In experiments on As4S4 (P21/c), the band gap is 2.5 eV (realgar).
Task: estimate the hybrid DFT (HSE06) result for α-As4S4.
Answer: theoretical least direct gap 2.55 eV and theoretical band gap with spin-orbit coupling 2.53 eV

As measured, AgScSe2 (orthorhombic, AgErSe2 type, P212121) has a density of 5.33 g/cm³ (X-ray density).
Q: What does hybrid DFT (HSE06) give for AgScSe2 (#164)?
A: The theoretical least direct gap is 2.26 eV, the theoretical band gap with spin-orbit coupling is 1.43 eV, the density is 5.88 g/cm³ and the energy above competing phases is 7 meV/atom.

Task: estimate the r2SCAN+rVV10 result for Ag2MgSiSe4 (#7).
Answer: theoretical least direct gap 1.81 eV

Task: estimate the hybrid DFT (HSE06) result for K4HfSe4 (#137).
Answer: theoretical least direct gap 3.68 eV

As measured, KMgBO3 (P213) has a density of 2.543 g/cm³ (powder, X-ray density, X-ray diffraction).
Q: What does r2SCANh give for KMgBO3 (#198)?
A: The theoretical least direct gap is 6.16 eV, the density is 2.58 g/cm³ and the energy above competing phases is 1 meV/atom.

Q: What does hybrid DFT (HSE06) give for ZnSnF6 (#148)?
A: The theoretical least direct gap is 6.40 eV.

Q: What does hybrid DFT (HSE06) give for CdAlSbSe (#160)?
A: The theoretical least direct gap is 1.27 eV and the theoretical band gap with spin-orbit coupling is 1.06 eV.

Q: What does hybrid DFT (HSE06) give for Mg8Hg3MoS12 (#1)?
A: The theoretical least direct gap is 1.23 eV.

Q: What does hybrid DFT (HSE06) give for Sr2VCl6 (#150)?
A: The theoretical least direct gap is 4.46 eV and the theoretical band gap with spin-orbit coupling is 4.45 eV.

Task: estimate the r2SCAN+rVV10 result for InGa2As3 (#9).
Answer: theoretical least direct gap 0.61 eV

Q: What does hybrid DFT (HSE06) give for Cu8Ga7TaO16 (P1)?
A: The theoretical least direct gap is 2.07 eV.

In the lab, Ag2CdGeS4 (orthorhombic, Pna2_1, Pna21) shows a band gap of 2.32 eV. In the lab, Ag2CdGeS4 (Pna21) shows a band gap of 2.32 eV (UV/vis/NIR diffuse reflectance).
Task: estimate the hybrid DFT (HSE06) result for wurtz-stannite Ag2CdGeS4.
Answer: theoretical least direct gap 1.76 eV and theoretical band gap with spin-orbit coupling 1.75 eV

Q: What does DFT (r2SCAN) give for Sc6OsO12 (#148)?
A: The theoretical least direct gap is 0.28 eV.

Q: What does hybrid DFT (HSE06) give for CsHoCdTe3 (#63) (remark: 4f levels left out)?
A: The theoretical least direct gap is 2.26 eV and the theoretical band gap with spin-orbit coupling is 1.95 eV.

Task: estimate the hybrid DFT (HSE06) result for K3SnSe3 (#14).
Answer: theoretical least direct gap 2.54 eV and theoretical band gap with spin-orbit coupling 2.51 eV

Experimentally, ZnGa2O4 (Fd-3m) has a density of 6.1544 g/cm³.
Q: What does hybrid DFT (HSE06) give for spinel ZnGa2O4 (spin polarisation off)?
A: The theoretical least direct gap is 4.60 eV and the density is 6.17 g/cm³.